Computed values

r2SCAN+U+rVV10 run on CoFHO (Pnma, no. 62) finished: average volume per atom = 9.3 Å³ per atom
r2SCAN meta-GGA run on Li₂N₄WZr (I-4, no. 82) finished: average volume per atom = 13.3 Å³ per atom
GGA-PBE run on B₅GaV₃ (P-6m2, no. 187) finished: average volume per atom = 9.3 Å³ per atom
r2SCAN meta-GGA run on BPtTa (Cmcm, no. 63) finished: average volume per atom = 12.6 Å³ per atom
r2SCAN meta-GGA run on AlAsO₄ (Pbcn, no. 60) finished: average volume per atom = 8.7 Å³ per atom; vs measured: AlAsO4 (P3121): volume = 13.66 Å³/atom (diffraction)
r2SCAN+rVV10 run on cubic MoO₃Pb finished: average volume per atom = 12.8 Å³ per atom
r2SCAN meta-GGA run on YOBr (R-3m) finished: average volume per atom = 21.5 Å³ per atom
HSE06 hybrid DFT run on Sm2MnReO6 (P21/c) finished: average volume per atom = 12.4 Å³ per atom
r2SCAN meta-GGA run on Fe₂Ge₂La (I4/mmm, no. 139) finished: average volume per atom = 18.3 Å³ per atom
r2SCAN meta-GGA run on CuPt₂Th (Pnma, no. 62) finished: average volume per atom = 18.3 Å³ per atom
r2SCAN+rVV10 run on Pt₂S₂Ta₁₁W₃ (P4mm, no. 99) finished: average volume per atom = 16.9 Å³ per atom
r2SCAN+U run on SrCoO2 (I-42d) finished: average volume per atom = 14.1 Å³ per atom
r2SCAN meta-GGA run on KNbO₆W (Imma, no. 74) finished: average volume per atom = 15.4 Å³ per atom
GGA-PBE run on Co₃La (R-3m, no. 166) finished: average volume per atom = 17.8 Å³ per atom
r2SCAN meta-GGA run on H₅NSr₂ (Imm2, no. 44) finished: average volume per atom = 18.5 Å³ per atom
r2SCAN meta-GGA run on NaO₈Re₂Tl (I-4, no. 82) finished: average volume per atom = 16.3 Å³ per atom
GGA-PBE run on CaBe2Ge2-type As₂NdNi₂ finished: average volume per atom = 16.9 Å³ per atom; vs measured: volume = 16.15 Å³/atom (diffraction)
r2SCAN meta-GGA run on BC₂VW₆ (Cmc2₁, no. 36) finished: average volume per atom = 12.2 Å³ per atom
r2SCAN+rVV10 run on As₃KMnNi₃ (Cmcm, no. 63) finished: average volume per atom = 16.6 Å³ per atom
GGA-PBEsol run on AlFe₂Ga (Fm-3m, no. 225) finished: average volume per atom = 11.6 Å³ per atom
r2SCAN meta-GGA run on NiO₃Tc (R-3, no. 148) finished: average volume per atom = 10.3 Å³ per atom
r2SCAN+rVV10 run on AgBK₂Se₄ (P-1, no. 2) finished: average volume per atom = 31.8 Å³ per atom
r2SCAN+rVV10 run on Br₆GdLiNa₂ (R3, no. 146) finished: average volume per atom = 28.7 Å³ per atom
r2SCAN meta-GGA run on NaTe (P6₃/mmc, no. 194) finished: average volume per atom = 32.3 Å³ per atom
r2SCAN+rVV10 run on BiIn2Te2 (R-3m) finished: average volume per atom = 36.4 Å³ per atom
r2SCAN meta-GGA run on B2 IrAl (Pm-3m) finished: average volume per atom = 13.4 Å³ per atom
GGA-PBE run on PRhY (P-62m, no. 189) finished: average volume per atom = 17.2 Å³ per atom
r2SCAN meta-GGA run on CaCs₂O₄Th (P2/m, no. 10) finished: average volume per atom = 19.9 Å³ per atom
r2SCAN meta-GGA run on Al₆Ni₁₁Y₂ (R-3m, no. 166) finished: average volume per atom = 13.3 Å³ per atom
r2SCAN+U run on MnO₆Sr₂Te (P2₁/c, no. 14) finished: average volume per atom = 13.0 Å³ per atom
r2SCAN meta-GGA run on vysotskite (PdS) (P42/m) finished: average volume per atom = 17.4 Å³ per atom; vs measured: volume = 17.08 Å³/atom (diffraction)
r2SCAN meta-GGA run on Nb₂O₆Sr (P6₃/m, no. 176) finished: average volume per atom = 14.5 Å³ per atom; vs measured: Nb2O6Sr (P21/c): volume = 13.18 Å³/atom (diffraction)